According to r²SCAN, β-Mn-type Mo$_{3}$Al$_{2}$C (-0.8% uniaxial strain parallel to [111]) has a volume per atom of 13 Å³ per atom.
At the PET-OMat-S (machine-learned potential) level, tetragonal Fe$_{4}$RhGa$_{5}$ in No. 123 shows a volume per atom of 12 Å³ per atom.
According to vdW-DF-C09, orthorhombic Mg$_{2}$Cd$_{3}$AuCu$_{2}$ in No. 21 has a volume per atom of 17 Å³ per atom.
At the GGA-PBEsol level, orthorhombic SnPb$_{3}$Se$_{2}$Te$_{2}$ in No. 65 shows a volume per atom of 30 Å³ per atom.
At the HSE06+D3 level, orthorhombic CTe$_{2}$ (carbon ditelluride) in No. 60 ((001)-plane biaxial strain: -0.8%) shows a volume per atom of 38 Å³ per atom.
At the PET-OMAD-S (machine-learned potential) level, monoclinic HfZrTiRuN$_{4}$ in No. 10 ((001)-plane biaxial strain: +4.5%) shows a volume per atom of 11 Å³ per atom.
According to GGA-PBEsol, SnGe7C2 in I-4m2 (+0.75% uniaxial strain along [100]) has a volume per atom of 19 Å³ per atom.
According to GGA-PBEsol, orthorhombic IrCo$_{2}$RuSi$_{4}$ in No. 47 (external pressure of 10 GPa) has a volume per atom of 11 Å³ per atom.
According to rev-vdW-DF2, triclinic CaBeP$_{2}$Te$_{3}$Se$_{3}$ in No. 1 has a volume per atom of 28 Å³ per atom.
According to r²SCAN, InGaSbAs in Pm has a volume per atom of 29 Å³ per atom.
According to r²SCAN, tetragonal CsRb$_{2}$ReO$_{4}$ in No. 112 has a volume per atom of 22 Å³ per atom.
In experiments on RbLaSe2 (R-3m), the volume is 33.60 Å³/atom (153 K, diffraction). According to r²SCAN, rhombohedral RbLaSe$_{2}$ in No. 166 has a volume per atom of 34 Å³ per atom.